DFT results

According to r²SCAN, BaSiF [R-3m] has a mean atomic volume of 23.0 Å³/atom.
According to r²SCAN+rVV10, SrCuBi2 [P4/nmm] has a mean atomic volume of 27.6 Å³/atom.
According to r²SCAN, CoSc₂ [I4/mmm] has a mean atomic volume of 19.1 Å³/atom. As measured, CoSc2 (I4/mcm) has a volume of 19.04 Å³/atom (diffraction).
According to r²SCAN+rVV10, La4MgTe7 [Cm] has a mean atomic volume of 34.5 Å³/atom.
According to r²SCAN, SnCuAu₂ [R3m] has a mean atomic volume of 18.9 Å³/atom.
According to r²SCAN+rVV10, U₂CrTl₂S₆ [C2/m] has a mean atomic volume of 26.3 Å³/atom.
At the r²SCAN level, LaCaON [Pmma] shows a mean atomic volume of 19.1 Å³/atom.
According to r²SCAN, SnIrTi [Pnma] has a mean atomic volume of 17.9 Å³/atom.
According to r²SCAN, In₃AgY₈ [P6₃mc] has a mean atomic volume of 28.3 Å³/atom.
According to r²SCAN+U+rVV10, VTl₂HCl₆ [P2₁/c] has a mean atomic volume of 25.6 Å³/atom.
According to r²SCAN+U, V₂CaO₄ [P1] has a mean atomic volume of 12.1 Å³/atom. In experiments on V2CaO4 (Pnma), the volume is 10.54 Å³/atom (diffraction).
At the r²SCAN level, AgAu6Sn [Amm2] shows a mean atomic volume of 18.2 Å³/atom.
According to r²SCAN, MnCu₃LiS₄ [P4̄3m] has a mean atomic volume of 17.8 Å³/atom.
According to r²SCAN+rVV10, AgK₂Rb₃I₆ [C2/m] has a mean atomic volume of 42.4 Å³/atom.
At the r²SCAN level, Na2Cu(OH)4 [Pna21] shows a mean atomic volume of 9.0 Å³/atom. Experiment gives Na2Cu(OH)4 (Pna21) a volume of 9.28 Å³/atom (diffraction).
At the r²SCAN level, PtHf₆As₂ [P6̄2m] shows a mean atomic volume of 19.4 Å³/atom.
At the r²SCAN+rVV10 level, ReRbCl₆ [R3̄] shows a mean atomic volume of 25.6 Å³/atom.
At the r²SCAN level, Sc₂BiO₂ [I4/mmm] shows a mean atomic volume of 17.1 Å³/atom.
At the r²SCAN+U level, ZnVF6 [P-1] shows a mean atomic volume of 12.3 Å³/atom.
At the r²SCAN level, Zr₂CaH₇ [I4mm] shows a mean atomic volume of 9.1 Å³/atom.
According to r²SCAN+U+rVV10, RbCoMnCl6 [P1] has a mean atomic volume of 27.5 Å³/atom.
According to r²SCAN, ZnCu₃Pt₄ [I4/mmm] has a mean atomic volume of 13.6 Å³/atom.
At the r²SCAN level, BaScHO2 [P3221] shows a mean atomic volume of 14.4 Å³/atom.
At the r²SCAN level, BaMgSn [P4/nmm] shows a mean atomic volume of 33.3 Å³/atom.